DFT results

crystal, space group, system, lab value, method, remark, result
fcc Co, -, -, "Co (cubic close-packed (fcc), nanocrystalline, Fm-3m): ordered moment 1.8 μB (film, 21.6 nm, for Co, 300 K, SQUID magnetometry)", r2SCAN, -, density of states within about 0.2 eV of the Fermi level 0.643 states/eV per atom; mean Fermi velocity 5.485 10⁵ m/s; spin polarisation near the Fermi level -59.82 %; largest spin moment on one atom 1.969 μB
Ra, -, "(110)-oriented slab, t ≈ 11 Å, outermost Ra atoms replaced with Hf", -, rev-vdW-DF2, -, density of states within about 0.2 eV of the Fermi level 2.143 states/eV per atom
CoP, -, "(100)-oriented slab, t ≈ 8 Å, outermost P atoms replaced with B", -, rSCAN, -, density of states within about 0.2 eV of the Fermi level 0.561 states/eV per atom
vulcanite (CuTe), Pmmn, -, -, PW91, -, density of states within about 0.2 eV of the Fermi level 0.366 states/eV per atom; mean Fermi velocity 6.773 10⁵ m/s
IrNiSi2, -, "(010)-oriented slab, thickness t ≈ 12 Å (ordered-cell indices), Co substitution at the outermost Ir sites", -, PBE, -, density of states within about 0.2 eV of the Fermi level 0.476 states/eV per atom
W2MoSi6, -, "(100)-oriented slab, film thickness ca. 12 Å, Miller indices {112} referred to the underlying tetragonal lattice", -, PBE, -, density of states within about 0.2 eV of the Fermi level 0.336 states/eV per atom
rhombohedral TiTaCN(11-20), R3m, slab thickness = 4.6 Å, -, PBEsol, doubtful, density of states within about 0.2 eV of the Fermi level 0.472 states/eV per atom
L12 TaCo3(111), -, slab thickness = 8.3 Å, -, r2SCAN, -, density of states within about 0.2 eV of the Fermi level 1.261 states/eV per atom
AlBAs2, C2/m, "(110) surface, 10.5 Å film", -, PBE, -, density of states within about 0.2 eV of the Fermi level 0.327 states/eV per atom
CsCl-type HfOs(110), -, slab thickness = 11.4 Å, -, r2SCAN, -, density of states within about 0.2 eV of the Fermi level 0.550 states/eV per atom
TaN, -, "(11-20) film, about 7 Å thick, with V for the outermost Ta", -, PBE, -, density of states within about 0.2 eV of the Fermi level 0.315 states/eV per atom; spin polarisation near the Fermi level 21.10 %; largest spin moment on one atom 1.058 μB
InBi, -, "(100)-oriented slab, ≈12-Å-thick layer", -, PBEsol, doubtful, density of states within about 0.2 eV of the Fermi level 0.486 states/eV per atom